Calculated properties

formula  space group  case  functional  result  measured
Hf$_{3}$N  P6$_{3}$22, #182  Sn substituting for Hf, 1 in 18  DFT-r2SCAN  lattice parameter a 5.575 Å; lattice parameter c 5.175 Å; ⟨d$_{NN}$⟩ (dopant site, 2-fold coordination) 2.612 Å; change in average atomic volume 0.163 %  -
Sr$_{2}$CaPd$_{4}$Sb$_{3}$  C222, #21  -  DFT-r2SCAN  lattice parameter a 6.535 Å; cell length b 6.541 Å; lattice parameter c 11.19 Å  -
Mn$_{6}$IrCo  P-6m2, #187  -  DFT-r2SCAN  lattice parameter a 5.041 Å; lattice parameter c 3.954 Å  -
NaMo$_{6}$Se$_{8}$  R-3, #148  -  DFT-r2SCAN  lattice parameter a 9.709 Å; lattice parameter c 11.81 Å  a = 9.572, c = 11.716 Å (300 K, diffraction)
SrPd2Sb2  P4/nmm  -  DFT-r2SCAN  lattice parameter a 4.676 Å; lattice parameter c 10.73 Å; density 7.699 g/cm³; average nearest-neighbor distance 2.838 Å; minimum atomic pair distance r$_{min}$ 2.647 Å  a = 4.653, c = 10.629 Å (CaBe2Ge2 type, polycrystal, 298 K, 1.4 K superconducting phase (LSP), powder XRD)
CsLi$_{2}$H$_{6}$N$_{3}$  Cmcm, #63  Cd substituting for Li, 12.5% Cd  DFT-r2SCAN  lattice parameter a 8.843 Å; cell length b 11.49 Å; lattice parameter c 5.509 Å; ⟨d$_{NN}$⟩ (dopant site, 6-fold coordination) 2.435 Å; change in average atomic volume 8.117 %  -
lanthanum niobate (LaNbO$_{4}$)  I4$_{1}$/a, #88  Hf substituting for Nb, 12.5% Hf  DFT-r2SCAN  lattice parameter a 5.418 Å; lattice parameter c 11.58 Å; ⟨d$_{NN}$⟩ (dopant site, 4-fold coordination) 1.977 Å; change in average atomic volume 0.086 %  -
PdInF$_{6}$  C2/m, #12  -  r2SCAN+D3(BJ)  lattice parameter a 5.271 Å; cell length b 8.173 Å; lattice parameter c 5.209 Å; density 5.122 g/cm³; average nearest-neighbor distance 1.992 Å; average nearest-neighbor distance around Pd (CN = 6) 2.025 Å  -
Zr$_{3}$AlN$_{2}$  P6$_{3}$/mmc, #194  C substituting for N, 1 in 12  DFT-r2SCAN  lattice parameter a 3.240 Å; lattice parameter c 19.78 Å; ⟨d$_{NN}$⟩ (dopant site, 6-fold coordination) 2.287 Å; change in average atomic volume 0.595 %  -
Sc$_{4}$IrCu$_{2}$In  C2/m, #12  -  DFT-r2SCAN  lattice parameter a 8.117 Å; cell length b 4.687 Å; lattice parameter c 8.141 Å; density 6.982 g/cm³; average nearest-neighbor distance 2.766 Å; average nearest-neighbor distance around Cu (CN = 14) 3.072 Å  -
Zr2GaSb3  P-4m2  Pb substituting for Ga, 1 in 4  DFT-r2SCAN  lattice parameter a 3.975 Å; lattice parameter c 8.788 Å; ⟨d$_{NN}$⟩ (dopant site, 8-fold coordination) 3.001 Å; change in average atomic volume 2.425 %  -
Cd$_{2}$MnHgTe$_{4}$  Pmm2, #25  Fe substituting for Mn, 1 in 4  DFT-r2SCAN  lattice parameter a 4.598 Å; cell length b 9.177 Å; lattice parameter c 6.463 Å; ⟨d$_{NN}$⟩ (dopant site, 4-fold coordination) 2.664 Å; change in average atomic volume -0.641 %  -